According to PET-OMat-S (machine-learned potential), Rb₂S₃ (rubidium trisulfide) [Cmc2₁, no. 36] (under biaxial strain of +0.5% in the (100) plane) has a volume per atom of 32 A^3/atom. Experimentally, unstrained Rb2S3 (Cmc21) has a volume of 30.28 Å³/atom (diffraction).

According to GGA-PBE, Sr2Mn3P4 [Ibam] has a volume per atom of 19 A^3/atom.